| Formula | Symmetry | Method | Average static dielectric constant | Mean polar phonon frequency [meV] | Mean energy of the phonon modes ⟨Eph⟩ [meV] | experimental value |
|---|---|---|---|---|---|---|
| BeCdSn2P4 | No. 82 | r²SCAN | 12.7 | 40 | 31 | - |
| perovskite calcium stannate | - | r²SCAN | 16.5 | 62 | 42 | static permittivity = 14 (ceramic) |
| periclase (magnesium oxide) | - | r²SCAN | 9.9 | 89 | 49 | static permittivity = 9.8 (bulk) |
| AgCuGa2Se4 | I-4 | r²SCAN | 11.5 | 28 | 18 | - |
| HgBeSe2 | No. 33 | r²SCAN | 13.9 | 20 | 25 | - |
| rhombohedral barium titanate | No. 160 | r²SCAN | 42.3 | 81 | 40 | static permittivity = 500 (trigonal, 173 to 203 K, approximate, below 1e8 Hz) |
| Mg2CdSeS2 | No. 36 | r²SCAN | 7.3 | 40 | 26 | - |
| MgHgSi2P4 | No. 82 | r²SCAN | 12.7 | 37 | 34 | - |
| aluminum monoxycarbide | No. 166 | r²SCAN | 14.4 | 93 | 59 | - |
| Cd2SiAs4 | No. 62 | r²SCAN | 16.8 | 17 | 21 | - |
| half-Heusler TiRhSb | F-43m | r²SCAN | 25.7 | 34 | 23 | - |
| Cu2ZnSiTe2S2 | No. 5 | r²SCAN | 11.1 | 32 | 23 | - |
| hexagonal delafossite copper scandium oxide | - | r²SCAN | 12.0 | 69 | 43 | - |
| half-Heusler titanium cobalt antimonide | - | r²SCAN | 29.4 | 41 | 26 | - |
| strontium aluminate | No. 4 | r²SCAN | 8.7 | 51 | 53 | - |
| Cd4TeSe3 | No. 25 | r²SCAN | 10.2 | 24 | 15 | - |
| 3C-silicon carbide | No. 216 | r²SCAN | 9.8 | 121 | 75 | static permittivity = 9.7 (3C, 298 K) |
| cubic perovskite RbMgF3 | Pm-3m | r²SCAN | 5.9 | 52 | 31 | - |
| Mg2SnSiP4 | No. 82 | r²SCAN | 10.5 | 48 | 33 | - |
| CdGaON | No. 29 | r²SCAN | 11.2 | 63 | 42 | - |
| pyrite-type SiN2 | - | r²SCAN | 10.6 | 112 | 83 | - |
| corundum-type Mg4Nb2O9 | - | r²SCAN | 13.2 | 85 | 48 | static permittivity = 12.4 (powder, microwave dielectric measurement) |
| Ga3AlP4 | No. 215 | r²SCAN | 10.9 | 51 | 33 | - |
| RhPSe | No. 198 | r²SCAN | 20.5 | 43 | 31 | - |